Benchmark for danburite (CaSi2B2O8)

Highest zone-center phonon (calculated without LO-TO splitting)
- experiment: 1175 cm⁻¹ (Raman)
- calculated, DFT (r2SCAN): 1177 cm⁻¹

Debye temperature
- experiment: 723 K (single crystal, from elastic constants, mean sound speed from measured single-crystal elastic constants)
- calculated, DFT (r2SCAN): 724 K

Shear modulus
- experiment: 64.2 GPa (danburite, single crystal, 298 K, isotropic average)
- calculated, DFT (r2SCAN): 69 GPa

Static dielectric constant
- experiment: 6.74 (by parallel-plate capacitance, on a single crystal)
- calculated, B3LYP: 7.24
- calculated, DFT (PBE): 7.8
- calculated, RPBE: 8.35
- calculated, hybrid DFT (HSE06): 7.07
- calculated, revPBE: 8.23
- calculated, DFT-LDA: 7.19
- calculated, DFT (PBEsol): 7.51
- calculated, r2SCAN+D3: 6.9
- calculated, HSE06+D3: 6.74
- calculated, DFT (r2SCAN): 7.04
- calculated, revPBE+D3: 7.31
- calculated, PBE0: 7.05
- calculated, r2SCAN+rVV10: 6.88
- calculated, BLYP: 7.97

Volume
- experiment: 10.46 Å³/atom (diffraction)
- experiment: 10.45 Å³/atom (298 K, diffraction)
- calculated, HSE06+D3: 10.29 Å³/atom
- calculated, r2SCANh: 10.43 Å³/atom
- calculated, hybrid DFT (HSE06): 10.55 Å³/atom
- calculated, HSEsol: 10.31 Å³/atom
- calculated, r2SCAN+rVV10: 10.37 Å³/atom
- calculated, DFT (PBE): 10.83 Å³/atom
- calculated, RPBE: 11.19 Å³/atom
- calculated, BLYP: 11.06 Å³/atom
- calculated, PBE0: 10.54 Å³/atom
- calculated, DFT (PBEsol): 10.49 Å³/atom
- calculated, B3LYP: 10.75 Å³/atom
- calculated, DFT (r2SCAN): 10.49 Å³/atom
- calculated, DFT-LDA: 10.13 Å³/atom
- calculated, revPBE+D3: 10.56 Å³/atom

Mean speed of sound
- experiment: 5.307 km/s (measured elastic constants)
- calculated, DFT (r2SCAN): 5.32 km/s

Bulk modulus
- experiment: 113.6 GPa (danburite, single crystal, 298 K, pressure derivative fixed at 4, single-crystal X-ray diffraction)
- calculated, DFT (r2SCAN): 111 GPa

Density
- experiment: 3 g/cm³ (danburite, single crystal)
- experiment: 2.992 g/cm³ (danburite, X-ray density)
- calculated, PBE0: 2.98 g/cm³
- calculated, DFT (r2SCAN): 2.99 g/cm³